Simulation summary

Task: estimate the DFT-r2SCAN result for Zn2YLaAs2O2 [P4mm, tetragonal].
Answer: computed energy band gap 1.14 eV

Q: What does r²SCAN+rVV10 give for P2TeO7 [P-1, triclinic]?
A: The computed energy band gap is 4.53 eV.

Task: estimate the r²SCAN+U result for Ni4Mo4O19 [P1, triclinic].
Answer: computed energy band gap 0.82 eV

Task: estimate the r²SCAN+rVV10 result for NbFeTe3 [P21/m, monoclinic].
Answer: computed energy band gap 0.08 eV

Task: estimate the r²SCAN+rVV10 result for elpasolite Cs2LiYCl6 [Fm-3m].
Answer: computed energy band gap 5.42 eV
When it is measured, the band gap is 7.5 eV (estimate from optical spectroscopy).

Task: estimate the r²SCAN+U result for CrIn2ZnF6 [I4/mmm, tetragonal].
Answer: computed energy band gap 1.47 eV

Task: estimate the DFT-r2SCAN result for SrLiB3S6 [Cc, monoclinic].
Answer: computed energy band gap 3.23 eV

Task: estimate the DFT-r2SCAN result for Cu6CaO8 [Fm-3m, cubic].
Answer: computed energy band gap 0.00 eV

Task: estimate the DFT-r2SCAN result for YCu3O6H6Cl3 [P-3m1, trigonal].
Answer: computed energy band gap 1.56 eV

Task: estimate the r²SCAN+U result for Mo2La5O12 [P1, triclinic].
Answer: computed energy band gap 1.41 eV

Q: What does DFT-r2SCAN give for strontium orthotitanate (Sr2TiO4) [P21/c, monoclinic]?
A: The computed energy band gap is 4.89 eV.
Measurements on Sr2TiO4 (I4/mmm) find a band gap of 3.52 eV (powder, 295 K, diffuse reflectance).

Task: estimate the DFT-r2SCAN result for BaO6 [C2/c, monoclinic].
Answer: computed energy band gap 0.26 eV